Calculated properties

Formula	Space group	Case	expt.	Theory	Remark	Result
BiMn2O6Sr	I4mm, #107	spins ferromagnetic	-	PBEsol	-	formation energy per atom -1.97 eV per atom
Al3Ta	Cmmm, #65	-	Al3Ta (I4/mmm): volume = 15.75 Å³/atom (293 K, diffraction)	PBEsol	-	average volume per atom 16.1 A^3/atom
ordered Ga0.5Al0.5As	P3m1, #156	+1.2% biaxial strain in the (0001) plane	-	HSE06@PBE	-	computed Eg 1.55 eV
C2Ge3S2	P3, #143	+2% biaxial strain in the (0001) plane	-	r²SCAN	-	average volume per atom 20.3 A^3/atom
cubic perovskite O3SrTi	-	+2.4% uniaxial strain along [111]	unstrained O3SrTi (Pm-3m): volume = 11.91 Å³/atom (diffraction)	SevenNet-l3i5+D3(BJ) (machine-learned potential)	-	average volume per atom 12.2 A^3/atom
Al2CaHfO6	Imm2, #44	-	-	PBE	-	average volume per atom 10.2 A^3/atom
CuNaO	I4/mmm, #139	+1% biaxial strain in the (001) plane	-	MACE-MPA-0 (machine-learned potential)	-	energy relative to the unstrained structure 0.993 meV/atom; average in-plane normal stress (+ tensile, − compressive) 0.982 GPa
NPa	P63mc, #186	-	-	r²SCAN	-	average volume per atom 18.4 A^3/atom
As5O12P3	P1, #1	-	-	LDA	-	average volume per atom 13.5 A^3/atom
rhombohedral GeSe	R3m	-	GeSe (gamma, hexagonal layered, P63mc): highest zone-centre phonon = 269 cm⁻¹ (Raman spectroscopy)	PBEsol	without LO-TO splitting	highest Γ-point phonon frequency 116 cm⁻¹
F7GeTl3	P4/mbm, #127	-0.8% biaxial strain in the (001) plane	-	r²SCAN	-	lattice parameter a 7.885 Å; unit-cell parameter c 5.991 Å; crystal density 7.299 g cm⁻³; average nearest-neighbour interatomic distance 2.174 Å; shortest bond length from Ge to its first coordination sphere 1.806 Å; maximum first-shell bond length around germanium 1.810 Å
Ge2HfSi2Ti	F222, #22	-0.8% biaxial strain in the (010) plane	-	PBEsol	-	average volume per atom 15.8 A^3/atom